Calculated properties

Compound  Space group  Case  experiment  Theory  Remark  Result
HgZnSe2  P63mc  -  -  Stillinger-Weber (force field)  -  B0 59 GPa
Sr2MnBr6  R-3  cell parameters taken from Ca2MnBr6  -  GW (G₀W₀@HSE06)  -  computed band-gap energy 5.75 eV
Ru  -  under biaxial strain of +0.8% in the (0001) plane  -  GFN1-xTB (tight binding)  without LO-TO splitting  top zone-centre optical mode 198 cm⁻¹
ReNiSn  P-42m  -  -  PET-OMat-S (machine-learned potential)  -  formation enthalpy 0.48 eV atom⁻¹
Sc3Ag3VTe8  R-3m  at 6 GPa  -  PBEsol  -  total magnetic moment per atom 0.11 μB per atom
Al6PAs5  R3  -  -  PBEsol  -  elastic modulus C33 150.9 GPa; elastic modulus C44 31.77 GPa; Poisson's ratio νH in the Hill approximation 0.277; empirically estimated Vickers hardness 5.884 GPa; aggregate compressional wave velocity VP 6.018 km/s; polycrystalline shear wave velocity 3.340 km/s
Ba3Ca3CdAu4  Cm  -  -  PBEsol  -  avg. NN distance at the Ca site (10 neighbors) 3.423 Å
C10HgMn2O10  P-1  under biaxial strain of +1.5% in the (010) plane  C10HgMn2O10 (P-1): a = 6.325 Å (single crystal, single-crystal X-ray diffraction, on the paper's own axes)  r2SCAN+rVV10  -  unit cell dimension a 6.180 Å; cell parameter along the b axis 6.080 Å; c 9.384 Å; mass density 2.837 g/cc; average nearest-neighbor distance 1.267 Å; shortest center-to-vertex distance in the O coordination polyhedron 1.144 Å
Au3Ag6In2  C2/m  -  -  PBEsol  -  electronic density of states near the Fermi level (within about 0.4 eV) 0.277 states/eV per atom
TiTa4Fe5  P4/mmm  +2.4% (001) biaxial strain, out-of-plane dimension fixed  -  mBEEF  doubtful  electronic density of states near the Fermi level (within about 0.2 eV) 0.613 states/eV per atom; electron spin polarization in an energy window around EF 55.16 %; maximum site-projected spin moment 1.590 μB
Na2MgTiS4  I-42m  -  -  PET-MAD-S 1.6+D3(BJ) (machine-learned potential)  without LO-TO splitting  top zone-centre optical mode 423 cm⁻¹
α-Ti3C2Si  -  shear strain of +1.5% between the [11-20] and [0001] directions  -  vdW-DF-cx  -  electronic density of states near the Fermi level (within about 0.4 eV) 0.312 states/eV per atom
FeNi9Cu2  P4/mmm  uniaxial strain ε = -1.2% along [001]  -  mTASK  -  electronic density of states near the Fermi level (within about 0.4 eV) 0.854 states/eV per atom; electron spin polarization in an energy window around EF -68.22 %; maximum site-projected spin moment 3.296 μB
PbCd2Se3  C2/c  -  -  r2SCAN50  -  computed minimum direct energy gap 3.590 eV
Ti5WMn4  P4/mmm  at 16 GPa  -  MACE-MPA-0 (machine-learned potential)  -  volume 12.8 Å3/atom
PbTaNbO6  P-1  P-1 atomic arrangement with 67% mixed pairs  -  HSE06  -  mass density 7.150 g/cc; average nearest-neighbor distance 1.942 Å; unit cell dimension a 5.368 Å; cell parameter along the b axis 7.441 Å; c 7.652 Å